Calculated properties

Within r²SCAN, YScGaN3 [P3m1, No. 156] (same cell size and shape as YScInN3) is found to have a calculated bandgap energy of 1.32 eV.
Fe3CoPt3Ni5 [Pmm2, No. 25] was studied in GGA-PBE (remark: doubtful: it includes the strain energy of another functional's geometry), where its formation energy per atom equals -0.16 eV/atom.
Within r2SCAN+rVV10, β-InSe [P63/mmc, No. 194] (+0.5% equibiaxial strain in (0001)) is found to have a calculated smallest valence-to-conduction band gap at the same k-point of 0.672 eV. Experimentally, InSe (P63/mmc) has a band gap of 1.34 eV (as the energy of the lowest free exciton, at 17 K, by optical absorption, on a single crystal).
NiCu2 [Fm-3m, No. 225] was studied in GGA-PBEsol (remark: without LO-TO splitting), where its top zone-centre optical mode equals 271 cm^-1.
Within GGA-PBE, Ga2Al2BP5 [R3m, No. 160] (-4.5% uniaxial strain parallel to [11-20]) is found to have an a-axis length of 3.765 Å, a unit-cell edge length c of 46.85 Å, a crystal density of 3.210 g/cm³, a mean nearest-neighbour distance of 2.231 Å, a shortest P–X distance (X in the first shell) of 1.975 Å and a maximum first-shell P–neighbour separation r_max of 2.373 Å.
Within GGA-PBEsol, CdMnS2 [Cm, No. 8] (remark: doubtful) is found to have an orientationally averaged effective hole mass (harmonic average) of 1.162 m_0.
EuRhSi [Pnma, No. 62] was studied in PBE+U, where its calculated Eg sampled on the k-grid (possibly larger than the full-zone gap, set to 0 when less than 0.1 eV) equals 0.00 eV.
Within PBEsol+U, ScBi2FeO6 [R3, No. 146] (-1% equibiaxial strain in (0001)) (remark: doubtful) is found to have an average electron effective mass of 2.39 m_0.
In4SbBi3 [Amm2] (+0.8% uniaxial strain along [010]) was studied in GGA-PBEsol, where its DOS within ~0.2 eV of EF equals 0.296 states/eV per atom, its strain-induced change in total energy equals 0.194 meV per atom and its applied uniaxial stress (σ > 0 for tension) equals 0.268 GPa.
Sn2GeSi [R3m, No. 160] (under 0.5 GPa) was studied in GGA-PBEsol, where its a-axis length equals 4.266 Å, its unit-cell edge length c equals 20.88 Å, its crystal density equals 5.119 g/cm³, its mean nearest-neighbour distance equals 2.503 Å, its shortest Si–X distance (X in the first shell) equals 2.393 Å and its maximum first-shell Si–neighbour separation r_max equals 2.604 Å.
Zr3TiO8 [P4/mmm, No. 123] was studied in GGA-PBE, where its orientationally averaged effective hole mass (harmonic average) equals 0.642 m_0.
Within GGA-PBE, Hf3Ni2Al [Fd-3m, No. 227] is found to have a magnetic moment of 0.00 μB per atom.